First-principles data

formula; space group; system; theory; V/N [Å³ per atom]; experimental value
Na4Ni3ScO8; C2/m; -; DFT (r2SCAN); 10.2; -
U-Au-Bi compound UAu2Bi6; P-3m1; -; DFT (r2SCAN); 32.3; -
CsRbTeO3; P-3m1; -; r²SCAN+rVV10; 23.5; -
copper molybdenum chloride (CuMoCl4); P-1; -; r²SCAN+rVV10; 21.4; -
Eu-In compound EuIn; Pm-3m; -; DFT-PBE; 30.8; -
cesium lead oxide (Cs2Pb2O3); I213; -; r²SCAN+rVV10; 26.1; -
zirconium antimonide (ZrSb); Fm-3m; -; DFT-PBE; 25.0; -
K3AsTe4; Pnma; -; r²SCAN+rVV10; 38.5; -
Cu2NbPN4; Pc; -; r²SCAN+rVV10; 10.9; -
K2NiF4-type K2MgF4; -; -; PBE0; 15.0; -
lithium manganese selenide (LiMnSe2); R3m; -; DFT (r2SCAN); 23.8; -
Eu-Pd-Bi compound EuPdBi; Pnma; -; DFT (r2SCAN); 25.3; -
V5C4P; P63/mmc; ISPIN = 1; DFT-PBE; 9.8; -
sodium iron fluoride (NaFeF4); Cmcm; -; r²SCAN+U; 15.6; NaFeF4 (P21/c): volume 12.99 Å³/atom (diffraction)
RbLu2F7; Imma; -; r²SCAN+rVV10; 15.1; -
strontium scandium uranium oxide (Sr2ScUO6); Fm-3m; -; DFT (r2SCAN); 14.8; -
tantalum cobalt boride (Ta3Co5B2); P4/mbm; -; DFT (r2SCAN); 11.5; -
cesium cobalt oxide (CsCoO2); I41/amd; -; r²SCAN+U; 18.7; -
AgLuS2; I41md; -; DFT (r2SCAN); 21.0; -
Hg2PBrCl; C2/m; -; DFT (r2SCAN); 25.0; -
potassium chromium chloride (K2CrCl4); P4/mmm; -; r²SCAN+U+rVV10; 28.9; -
cesium rubidium sodium oxide (CsRbNa4O3); I4mm; -; DFT (r2SCAN); 17.6; -
sodium cerium oxide (Na2CeO3); C2/m; -; DFT (r2SCAN); 14.2; -
MgAlSbSe; Pmn21; -; r²SCAN+rVV10; 27.8; -